* monoclinic silver carbonate, uniaxial [001] strain of +2%: MGGAC calculated energy band gap 1.01 eV; vs expt.: unstrained Ag2CO3 (monoclinic, P21/m): band gap 2.36 eV (powder, UV-vis diffuse reflectance)
* Mn₂Fe₃Pt₂Ni₃ (space group P4/mmm, tetragonal): DFT (LDA) (remark: doubtful) calculated energy band gap 0.00 eV
* Ba₂YAgO₄ (space group P4/mmm, tetragonal), P = 20 GPa: DFT-HSE06 calculated energy band gap 2.55 eV
* Ti₃TaCN (space group Amm2, orthorhombic): vdW-DF2 calculated energy band gap 0.00 eV